{"compound": "rhombohedral lithium bismuth titanium oxide (LiBiTi₂O₆)", "space_group": "#146", "system": "+2% equibiaxial strain in (0001)", "method": "r²SCAN+SOC", "theoretical smallest valence-to-conduction band gap at the same k-point [eV]": 2.993}
{"compound": "trigonal lanthanum titanium aluminum oxide (LaTiAl₂O₆)", "space_group": "#164", "method": "DFT (r2SCAN)", "magnetic moment per atom [μB per atom]": 0.10}
{"compound": "tetragonal barium zirconium nickel oxide (Ba₂Zr₂Ni₃O₈)", "space_group": "#139", "method": "DFT (PBE)", "magnetic moment per atom [μB per atom]": 0.05}
{"compound": "rhombohedral KScPBr", "space_group": "#160", "method": "DFT (PBE)", "me* [m_0]": 1.43}
{"compound": "L12 La3In", "space_group": "Pm-3m", "method": "MACE-MPA-0 (machine-learned potential)", "frequency of the lowest Γ-point optical mode (negative values denote imaginary frequencies) [cm-1]": 40.30}
{"compound": "rock salt BaTe", "space_group": "#225", "system": "uniaxial [001] strain of +3.6%, laterally clamped", "method": "PBE+D3(BJ)", "theoretical smallest valence-to-conduction band gap at the same k-point [eV]": 1.906}
{"compound": "SnGe3SeSTe2", "space_group": "Pm", "method": "DFT (PBE)", "ΔHf [eV atom⁻¹]": -0.19}
{"compound": "rock-salt CsCl", "space_group": "Fm-3m", "system": "-1% uniaxial strain along [111]", "method": "DFT (PBEsol)", "remark": "without LO-TO splitting", "top zone-centre optical mode [cm-1]": 99, "observed": "CsCl (Pm-3m): highest zone-centre phonon 101 cm⁻¹ (film, far-infrared transmission)"}